Calculated properties

Experimentally, La2CuO4 (Cmce) has a highest zone-centre phonon of 684 cm⁻¹ (10 K, infrared reflectance with Kramers-Kronig analysis). HSE06 predicts that T′-lanthanum cuprate (space group I4/mmm) (remark: without LO-TO splitting) has a highest optical phonon frequency at Γ of 504 cm⁻¹.

EAM (force field) gives chi-WCo3 (-1% [0001] uniaxial strain) (remark: without LO-TO splitting) a highest optical phonon frequency at Γ of 307 cm⁻¹.

MACE-MPA-0 (machine-learned potential) gives TiAuNiAl (space group F-43m) (remark: without LO-TO splitting) a highest optical phonon frequency at Γ of 247 cm⁻¹.

r2SCAN predicts that chalcopyrite zinc tin arsenide (remark: without LO-TO splitting) has a highest optical phonon frequency at Γ of 236 cm⁻¹.

HSE06 predicts that Al3InSe4 (space group Pm-3m) (remark: without LO-TO splitting) has a highest optical phonon frequency at Γ of 184 cm⁻¹.

PBEsol gives Rb2AcBiS4 (space group P2/m) (under 6 GPa pressure) (remark: without LO-TO splitting) a highest optical phonon frequency at Γ of 280 cm⁻¹.

r2SCAN gives Ti3Zn2Si (space group P4/mmm) (remark: without LO-TO splitting) a highest optical phonon frequency at Γ of 370 cm⁻¹.

PBEsol predicts that Fr2NaGaF6 (space group Fm-3m) (at the lattice parameters of Fr2NaInF6) (remark: without LO-TO splitting) has a highest optical phonon frequency at Γ of 458 cm⁻¹.

r2SCAN gives α-SrSiO3 (space group C2/c) (-1.6% biaxial strain in the (100) plane) (remark: without LO-TO splitting) a highest optical phonon frequency at Γ of 1163 cm⁻¹.

PBEsol predicts that La2Co3Ge (space group R-3m) (remark: without LO-TO splitting) has a highest optical phonon frequency at Γ of 262 cm⁻¹.

HSE06+D3(BJ) gives monoclinic arsenic triselenide (-3% axial strain along [001] at fixed cross-section) (remark: without LO-TO splitting) a highest optical phonon frequency at Γ of 295 cm⁻¹.

PET-OMat-S (machine-learned potential) gives Rb2RuClBr5 (space group I4mm) (remark: without LO-TO splitting) a highest optical phonon frequency at Γ of 286 cm⁻¹.